1. delta-HAlO2 [Pmn2_1]: PET-OMAD-S (machine-learned potential) volume 7.0 Å³ per atom [expt.: volume 7.05 Å³/atom (diffraction)]
2. TaNbMo3 [Cm], uniaxially strained by +1% along [010]: GGA-PBEsol volume 16.2 Å³ per atom
3. Ni3Ag3Al2 [Pmm2], +1% equibiaxial strain in (001): DFT-LDA volume 13.3 Å³ per atom
4. Sn2SSe3 [P-3m1], at 0.5 GPa: MACE-MPA-0+D3(BJ) (machine-learned potential) volume 24.4 Å³ per atom
5. ordered In0.5Ga0.5Te [I4/mcm]: GGA-PBEsol volume 28.5 Å³ per atom
6. lead zirconate [P4mm]: rev-vdW-DF2 volume 14.7 Å³ per atom [expt.: PbZrO3 (Pbam): volume 14.27 Å³/atom (100 K, diffraction)]
7. Zr3CN [R3c], +1% equibiaxial strain in (10-10): DFT-LDA volume 14.4 Å³ per atom
8. rock-salt lanthanum monosulfide [Fm-3m]: WC volume 24.6 Å³ per atom [expt.: volume 24.24 Å³/atom (diffraction)]
9. Mg2Mn2N [P4/mmm]: GGA-PBE (remark: not the ground state) volume 13.8 Å³ per atom
10. Cs3FeF6 [Fm-3m]: WC volume 20.7 Å³ per atom
11. ordered ZnS0.1Se0.8Te0.1 [Cm]: Stillinger-Weber (force field) volume 23.1 Å³ per atom
12. Sc2Ge2Te5 [P-3m1], uniaxially strained by +0.5% along [1-100]: rev-vdW-DF2 volume 28.6 Å³ per atom
13. SnHg2SeTe2 [P-3m1]: PET-OMat-S (machine-learned potential) volume 28.7 Å³ per atom
14. Sn5SbAs6 [Cm], -0.5% equibiaxial strain in (100): GGA-PBE volume 26.0 Å³ per atom
15. CrPd3Co2O6 [C2/m], -1.5% equibiaxial strain in (001): GGA-PBEsol volume 10.1 Å³ per atom
16. Li4AgI5 [I4/mmm]: GGA-PBE volume 27.9 Å³ per atom
17. In4Ga2P3As3 [Cm], uniaxially strained by -0.75% along [001]: GGA-PBEsol volume 24.8 Å³ per atom
18. HfTi2NiSi4 [Pm], -0.75% equibiaxial strain in (100): PET-OMat-S (machine-learned potential) volume 15.2 Å³ per atom
19. Lu3Al5VO14 [P321]: PBE+U volume 11.2 Å³ per atom
20. B6N5P [R3], -1.2% equibiaxial strain in (0001): GGA-PBEsol volume 6.7 Å³ per atom
21. hcp lanthanum, +0.8% equibiaxial strain in (0001): DFT-LDA volume 32.9 Å³ per atom [expt.: unstrained La (Fm-3m): volume 37.30 Å³/atom (diffraction)]
22. InGaS3 [R3c]: GGA-PBE volume 20.8 Å³ per atom
23. ZnSiO3 [R32], +1.2% uniaxial strain along [0001]: rigid-ion Morse (force field) volume 9.0 Å³ per atom [expt.: unstrained ZnSiO3 (C2/c): volume 11.05 Å³/atom (diffraction)]
24. Ba2Bi2O5 [P2_1/c], +1.2% equibiaxial strain in (001): r²SCAN volume 19.1 Å³ per atom